Calculated properties

Be3 Mn2 Si1 (No. 166) was studied in DFT-r2SCAN, where its shear modulus equals 149.9 GPa and its Young's modulus of elasticity equals 305 GPa.

Within DFT-r2SCAN, Au2 Mg1 Y1 (No. 225) is found to have a density ρ of 10.27 g/cm³, a decomposition energy (negative if stable) of 9 meV atom⁻¹, an atomisation energy per atom of 3.98 eV per atom and a N(E$_{F}$) of 0.47 per eV per atom.

Within DFT-PBE, Mg1 Sm1 Zn4 (No. 216) is found to have a density ρ of 6.49 g/cm³ and a N(E$_{F}$) of 0.29 per eV per atom.

Ba4 Fe2 O7 (No. 123) was studied in r2SCAN+U, where its ΔH$_{f}$ equals -2.52 eV per atom.

Within r2SCAN+rVV10, Mn4 O1 Se3 (No. 115) is found to have a density ρ of 4.81 g/cm³ and an atomisation energy per atom of 4.23 eV per atom.

Al1 N1 (No. 225) was studied in DFT-HSE06, where its computed smallest valence-to-conduction band separation at the same k-point equals 7.27 eV. In experiments on Al1 N1 (F-43m), the smallest direct gap is 5.93 eV (film, spectroscopic ellipsometry).

Be2 F13 Li3 V2 (No. 149) was studied in DFT-r2SCAN, where its density ρ equals 2.69 g/cm³, its decomposition energy (negative if stable) equals 66 meV atom⁻¹ and its atomisation energy per atom equals 4.92 eV per atom.

Within r2SCAN+rVV10, W3O4Cl8 (P1) is found to have a ΔH$_{f}$ of -1.57 eV per atom.